Calculated properties

P₃N₄H₂Br₇ (#8)
functional: r2SCAN+D4
volume: 23.5 Å^3/atom

BaCdOS (#186)
functional: r2SCAN+rVV10
volume: 23.5 Å^3/atom

Sn2Ge5Te2I10 (P-3m1)
functional: r2SCAN+rVV10
volume: 35.0 Å^3/atom

Li₅Ga (#164)
functional: DFT-PBE
volume: 16.9 Å^3/atom

NaCu3O2 (Ibam)
functional: DFT-r2SCAN
volume: 12.7 Å^3/atom

ordered Sr₀.₅Ca₀.₅O (#59)
functional: r2SCAN+rVV10
volume: 15.3 Å^3/atom

Rb₂Al₂H₃ (#51)
functional: DFT-r2SCAN
volume: 25.6 Å^3/atom

alpha-Mg₃Bi₂
functional: DFT-PBE
volume: 28.6 Å^3/atom

FeTiTaO₆ (#102)
functional: r2SCAN+U
volume: 10.9 Å^3/atom

YbLuGa₄ (#164)
functional: DFT-r2SCAN
volume: 19.4 Å^3/atom

TiC (#194)
functional: DFT-r2SCAN
volume: 10.2 Å^3/atom
expt.: TiC (Fm-3m): volume = 10.13 Å³/atom (diffraction)

SrLaO₂F (#156)
functional: DFT-HSE06
volume: 17.0 Å^3/atom

Li7Sn (R-3m)
functional: DFT-PBE
volume: 18.8 Å^3/atom

Be(HF₂)₂ (#122)
functional: DFT-PBE
volume: 15.0 Å^3/atom

Li₂NdIn (#225)
functional: DFT-r2SCAN
volume: 21.4 Å^3/atom

CoIBr (#33)
functional: DFT-r2SCAN
volume: 34.3 Å^3/atom

CaTi2O4-type MgCr₂O₄
functional: r2SCAN+U
volume: 9.4 Å^3/atom
expt.: MgCr2O4 (Fd-3m): volume = 10.33 Å³/atom (diffraction)

tetragonal PbVO₃
functional: r2SCAN+U
volume: 13.7 Å^3/atom
expt.: volume = 13.53 Å³/atom (300 K, diffraction)

Cs₃Ag₂Te₆ (#139), spin polarization neglected
functional: r2SCAN+rVV10
volume: 37.0 Å^3/atom

AgBiPd2O6 (Cmmm)
functional: r2SCAN+rVV10
volume: 12.5 Å^3/atom

C2H11P2O2N (P1)
functional: r2SCAN+D4
volume: 10.1 Å^3/atom

VTcCl₆ (#163)
functional: r2SCAN+U+rVV10
volume: 22.7 Å^3/atom

PdSnF₈ (#15)
functional: DFT-r2SCAN
volume: 13.4 Å^3/atom

Tb₂O₂Te (#139)
functional: DFT-PBE
volume: 19.7 Å^3/atom
expt.: volume = 19.32 Å³/atom (diffraction)